| compound | symmetry | system | functional | average volume per atom [Å^3/atom] | expt. |
|---|---|---|---|---|---|
| CsSb (cesium antimonide) | Pnma, No. 62 | - | r2SCAN+rVV10 | 45.4 | CsSb (P212121): volume = 46.16 Å³/atom (diffraction) |
| WMoO6 (tungsten molybdenum oxide) | P21/c, No. 14 | spin-restricted | DFT-r2SCAN | 13.3 | - |